DFT results

When BiFeO6PbSr [F-43m] (at 6 GPa) is calculated with DFT (PBEsol) (remark: not the ground state), the volume is 13 Å³/atom.

When wurtzite ZnO [P63mc] is calculated with DFT (PBE) (remark: without LO-TO splitting), the highest optical phonon frequency at Γ is 537 1/cm. Experiment gives it a highest zone-centre phonon of 552 cm⁻¹ (the silent B1 mode, at 10 K, by inelastic neutron scattering, on a single crystal).

We ran DFT (PBEsol) on Sr2MnFeO6 [P4/mmm] (+1.6% biaxial strain in the (100) plane) and found that its lattice constant c is 3.844 angstrom, its theoretical density is 5.665 g/cm³, its mean nearest-neighbor separation is 2.061 angstrom, its shortest Mn nearest-neighbour distance is 1.912 angstrom, its longest Mn–neighbour distance in the first coordination sphere is 1.922 angstrom and its strain component in the direction normal to (100) is -0.964 %.

When B3Co4 [C2/c] (+1.5% uniaxial strain along [010]) is calculated with DFT (PBEsol), the longest B–neighbour distance in the first coordination sphere is 2.335 angstrom and the mean transverse strain ε_trans is -0.500 %.